DFT results

Pr3Pt8Ga3 (space group Immm); r2SCAN meta-GGA; bulk elastic modulus 138 GPa
zinc-blende ZnS (space group F-43m); r2SCAN+rVV10, quasi-harmonic to first order; average linear CTE at 300 K (r2SCAN) 6.6 ppm/°C; mean linear CTE (300–1000 K, r2SCAN) 7.4 ppm/°C; mode-averaged Grüneisen parameter at 300 K calculated with the r²SCAN functional 0.82; constant-volume thermal pressure coefficient at 300 K from the r2SCAN functional 1.57 MPa/K; vs measured: linear thermal expansion coefficient 6.6 10⁻⁶/K (zinc blende, 298 K), Grüneisen parameter -0.14 (zincblende, low-temperature limit, from thermal expansion)
CaAu$_3$Ge (space group P4/nmm, tetragonal); r2SCAN+rVV10; bulk elastic modulus 93 GPa
ordered MgTe$_{0.25}$Se$_{0.75}$ (space group R3m, rhombohedral); Boltzmann equation in r2SCAN+rVV10; fraction of the phonon thermal conductivity carried by interband tunneling at 300 K (r2SCAN BTE) 1.15 %; ratio of largest to smallest principal lattice thermal conductivity at 300 K from the phonon Boltzmann equation at the r²SCAN level 1.63; lattice thermal conductivity along the least conductive direction at 300 K (BTE, r2SCAN) 8.16 W m⁻¹ K⁻¹; mean relative spectral width of the phonon modes at 300 K from Boltzmann transport theory at the r²SCAN level 0.79 %; average lattice thermal conductivity at 300 K from the Boltzmann transport equation with r2SCAN 11.56 W m⁻¹ K⁻¹; average lattice thermal conductivity at 300 K for a grain size of 20 nm (r2SCAN+rVV10) 3.08 W m⁻¹ K⁻¹
KTl(CN)$_4$ (space group I4$_1$/a, tetragonal); r2SCAN meta-GGA; mean atomic volume 20.7 Å³/atom; vs measured: volume 21.34 Å³/atom (295 K, diffraction)
CdBi$_2$ (space group Pnnm, orthorhombic); r2SCAN meta-GGA; theoretical density 9.42 g cm⁻³; decomposition energy (negative if stable) 79 meV atom⁻¹; cohesive energy 1.80 eV/atom; Fermi-level density of states 0.45 per eV per atom
LiGe3SbTe5 (space group R3m); HSE06 hybrid DFT; computed E$_g$ 1.07 eV
CaRhIn (space group Pnma, orthorhombic), (210) surface plane; r2SCAN meta-GGA; specific surface energy 0.97 J/m2
Ag2In2TeS3 (space group C2); r2SCAN+rVV10; computed E$_g$ 0.73 eV
NbTcAl (space group Amm2, orthorhombic); r2SCAN meta-GGA; enthalpy of formation -0.34 eV/atom
La6MoO12 (space group R-3); r2SCAN meta-GGA; largest principal value of the r2SCAN BTE lattice thermal conductivity tensor at 300 K 3.50 W m⁻¹ K⁻¹
BaNb$_8$O$_{14}$ (space group Pbam, orthorhombic); Boltzmann equation in r2SCAN; fraction of the phonon thermal conductivity carried by interband tunneling at 300 K (r2SCAN BTE) 6.85 %; ratio of largest to smallest principal lattice thermal conductivity at 300 K from the phonon Boltzmann equation at the r²SCAN level 1.46; lattice thermal conductivity along the least conductive direction at 300 K (BTE, r2SCAN) 5.38 W m⁻¹ K⁻¹; mean relative spectral width of the phonon modes at 300 K from Boltzmann transport theory at the r²SCAN level 1.25 %; directionally averaged lattice contribution to the thermal conductivity at 300 K (DFT, r2SCAN) 6.52 W m⁻¹ K⁻¹
Sm9Ga4 (space group I4/m); r2SCAN meta-GGA (remark: 4f moments left out); total magnetic moment per atom 0.00 μ_B/atom
Ti$_3$Re$_2$Pd (space group P4/mmm, tetragonal); r2SCAN meta-GGA; total magnetic moment per atom 0.00 μ_B/atom
RhPSe (space group P2$_1$3, cubic); r2SCAN+rVV10; enthalpy of formation -0.75 eV/atom
Y$_5$SbTe$_4$ (space group I4/mmm, tetragonal); r2SCAN meta-GGA; modulus of rigidity (G) 27 GPa; elastic modulus (E) 71 GPa